First-principles data

AlIn₃P₂Sb₂ (space group P-4m2) was studied in hybrid DFT (HSE06), where its volume equals 28.4 Å³ per atom.
Within rMS-RPBEl, Cd2SnS2Te (space group I4/mmm) is found to have a volume of 25.0 Å³ per atom.
Within DFT (PBEsol), Cs₂I₆InLa (space group P4/mmm) is found to have a volume of 51.4 Å³ per atom.
Within r²SCAN+D3(BJ), SbSe₄Te (space group C2/c) is found to have a volume of 26.9 Å³ per atom.
Hg3BiI3 (space group Pm) (-1.5% uniaxial strain along [010]) was studied in WC, where its volume equals 38.8 Å³ per atom.
Within EAM (force field), Ag₂AlTi (space group Fm-3m) is found to have a volume of 17.9 Å³ per atom.
Within DFT (r2SCAN), PSnTi₂ (space group P6₃/mmc) is found to have a volume of 18.0 Å³ per atom.
Within DFT (LDA), Al2Se3S2 (space group Cm) is found to have a volume of 21.7 Å³ per atom.
Within hybrid DFT (HSE06), HgSe₇TeZn₇ (space group P3m1) is found to have a volume of 24.6 Å³ per atom.
Within r²SCAN+D3(BJ), C12H14N4O2 (space group P21/c) (at 1.5 GPa) is found to have a volume of 7.9 Å³ per atom. As measured, C12H14N4O2 (P21/c) at ambient pressure has a volume of 9.33 Å³/atom (288 K, diffraction).
As₂Au₂BaPb (space group P-3m1) was studied in DFT (PBEsol), where its volume equals 24.6 Å³ per atom.
Within DFT (PBEsol), AuBiTe (space group C2/c) (remark: doubtful: it relaxed to a cell whose proportions differ from the given one's by over 8%) is found to have a volume of 27.1 Å³ per atom.
AlB2-type CrB2 (space group P6/mmm) (+2% biaxial strain in the (0001) plane) was studied in HSEsol (remark: doubtful), where its volume equals 8.0 Å³ per atom. When unstrained CrB2 (P6/mmm) is measured, the volume is 7.82 Å³/atom (diffraction).
Co₆Mn₅Si (space group Immm) was studied in MACE-MPA-0 (machine-learned potential), where its volume equals 11.6 Å³ per atom.
Within DFT (PBEsol), AuCuPtSc (space group Pmmm) is found to have a volume of 15.5 Å³ per atom.
Within PET-MAD-S 1.6 (machine-learned potential), BrCsI₂Pb (space group Pmmm) is found to have a volume of 45.6 Å³ per atom. As measured, BrCsI2Pb (P21/m) has a volume of 48.16 Å³/atom (295 K, diffraction).